Calculated properties

trigonal Ag2 As1 I1 Pb1 (P3m1) / MACE-MPA-0 (machine-learned potential) (remark: without LO-TO splitting) / highest phonon wavenumber at q = 0 (without LO–TO splitting): 170 cm-1
calcite-type AlBO₃ (R-3c) / DFT (PBE) / V/N: 8.2 A^3/atom; vs measured: volume = 7.91 Å³/atom (diffraction)
tetragonal Ca1 P1 S1 Y1 (P4/mmm) / SevenNet-0 (machine-learned potential) / C44: 32.80 GPa
monoclinic Pt3 Se8 Sn1 (C2/m) / PBE+D3(BJ) / smallest first-neighbour distance of selenium: 2.526 Å / longest Se–X distance (X = first-shell neighbor): 2.714 Å
monoclinic Pb8 S3 Se5 (Pm) / DFT (r2SCAN) / V/N: 28.5 A^3/atom
ScBN2 (Amm2) / DFT (LDA) / theoretical energy gap: 0.00 eV
orthorhombic Ag6 Al8 Cu1 Pt1 (Pmmm) / WC / theoretical energy gap: 0.00 eV
CaMgSi (Pnma), -2.25% biaxial strain in the (001) plane, other dimensions held / DFT (PBEsol) / mean nearest-neighbor separation: 2.804 Å / smallest first-neighbour distance of calcium: 3.038 Å / longest Ca–X distance (X = first-shell neighbor): 3.384 Å
monoclinic Pd1 Si4 Ti3 (Pm) / MACE-MPA-0 (machine-learned potential) (remark: without LO-TO splitting) / highest phonon wavenumber at q = 0 (without LO–TO splitting): 369 cm-1
PbTiO3 (R3m) / hybrid DFT (HSE06) / theoretical energy gap: 3.59 eV
trigonal S1 Zn1 (P3m1) / DFT (PBE) / a-axis lattice constant: 3.848 Å / c-axis length: 25.16 Å / density ρ: 4.011 g/cm^3 / mean nearest-neighbor separation: 2.357 Å; vs measured: S1 Zn1 (phase not stated): density = 4.1 g/cm³
layered α-LiAlO₂ / DFT (PBEsol) / electron effective mass: 0.54 m_0
orthorhombic Nb1 W1 (Cmm2) / DFT (PBE) / V/N: 17.0 A^3/atom
Zn₂SiO₄ phase II, +0.75% (001) biaxial strain / DFT (PBE) / theoretical minimum direct band gap: 2.697 eV; vs measured: unstrained Zn2SiO4 (willemite, R-3): band gap = 5.4 eV
monoclinic S3 Se1 Sn2 (P2₁/m), -0.75% (001) biaxial strain / PET-OMat-S+D3(BJ) (machine-learned potential) / V/N: 23.4 A^3/atom
trigonal N4 Sn3 (P31c) / DFT (r2SCAN) / electron effective mass: 0.12 m_0
tetragonal As2 Pd2 Sr1 (I4/mmm), at 2 gigapascals / DFT (LDA) / a-axis lattice constant: 4.291 Å / c-axis length: 10.10 Å / density ρ: 8.043 g/cm^3 / mean nearest-neighbor separation: 2.651 Å / smallest first-neighbour distance of palladium: 2.498 Å / longest Pd–X distance (X = first-shell neighbor): 2.498 Å; vs measured: As2 Pd2 Sr1 (I4/mmm) at ambient pressure: a = 4.383, c = 10.179 Å
monoclinic Pt1 S8 Sn3 (C2/m) / PBE+D3(BJ) / V/N: 21.4 A^3/atom
KSc3VP4 (P-43m), +2.4% biaxial strain in the (001) plane, other dimensions held / DFT (r2SCAN) / electronic DOS in a window of about ±0.2 eV centered on the Fermi energy: 0.894 states/eV per atom
Ag1 B1 P2 S6, 2D form, biaxial strain ε_∥ = -1.5% / DFT (PBE) / electron affinity χ: 4.39 eV
monoclinic Au1 Cu3 Sn4 (C2/m), -0.75% (001) biaxial strain / DFT (PBEsol) (remark: doubtful) / relative change in the (001) interplanar spacing: 0.698 %
tetragonal Ru₂Si₃ (P-4c2), under uniaxial strain of -1.5% in the [001] direction / DFT (PBEsol) / total energy per atom referenced to zero strain: 2.727 meV/atom / uniaxial stress σ (positive in tension): -4.176 GPa
monoclinic Au3 In2 Pd2 Sn3 (P2/m) / DFT (PBE) / theoretical energy gap: 0.00 eV
hexagonal N2 Nb1 Ti1 (P-6m2) / DFT (PBE) / V/N: 10.4 A^3/atom
monoclinic Al1 As2 Ga2 P1 (Cm), -1% (001) biaxial strain / GFN1-xTB (tight binding) / total energy per atom referenced to zero strain: 1.539 meV/atom / average in-plane stress (tensile positive): -1.111 GPa
rhombohedral Mg2 S4 Se1 Zn3 (R3m) / DFT (PBE) (remark: doubtful: it includes the strain energy of another functional's geometry) / formation energy per atom: -1.00 eV/atom
hexagonal Mo1 S1 Se1 (P-6m2) / HSE06@PBE / theoretical minimum direct band gap: 1.410 eV
W2CO (Cc), at 4 GPa / DFT (r2SCAN) / electronic DOS in a window of about ±0.4 eV centered on the Fermi energy: 0.350 states/eV per atom
cubic Pd1 Pt1 Si1 (F-43m) / DFT (r2SCAN) (remark: without LO-TO splitting) / highest phonon wavenumber at q = 0 (without LO–TO splitting): 326 cm-1
trigonal Cl1 Ga1 In1 Sb1 (P3m1) / DFT (r2SCAN) / theoretical energy gap: 0.00 eV
rhombohedral BaTiO3 (R3m), -1.5% biaxial strain in the (0001) plane / DFT (PBE) / electron effective mass: 1.47 m_0; vs measured: unstrained BaTiO3 (P4mm): electron mass = 6.5 m_e
orthorhombic Al4 Tb1 (Imma), -2% (001) biaxial strain / DFT (PBEsol) / theoretical energy gap: 0.00 eV